{"formula": "tetragonal Zr3Mg", "sg": "I4/mmm", "xc": "r2SCAN meta-GGA", "average volume per atom [A^3/atom]": 22}
{"formula": "monoclinic ZnNi2P2", "sg": "C2/m", "xc": "r2SCAN meta-GGA", "average volume per atom [A^3/atom]": 13}
{"formula": "orthorhombic Zn9Rh2La3", "sg": "Immm", "xc": "r2SCAN meta-GGA", "average volume per atom [A^3/atom]": 19}
{"formula": "cubic La4ON3", "sg": "Pm-3m", "xc": "r2SCAN meta-GGA", "average volume per atom [A^3/atom]": 18}
{"formula": "monoclinic TiCeO3Br", "sg": "C2/m", "xc": "r²SCAN+U", "average volume per atom [A^3/atom]": 17}
{"formula": "orthorhombic Al3AuSr2", "sg": "Fmmm", "xc": "r2SCAN meta-GGA", "average volume per atom [A^3/atom]": 27}
{"formula": "triclinic C3H10CuO8", "sg": "P-1", "experimental value": "volume = 8.66 Å³/atom (293 K, diffraction)", "xc": "r²SCAN+rVV10", "average volume per atom [A^3/atom]": 8}
{"formula": "monoclinic CoPbCsCl5", "sg": "C2/c", "xc": "r²SCAN+U+rVV10", "average volume per atom [A^3/atom]": 33}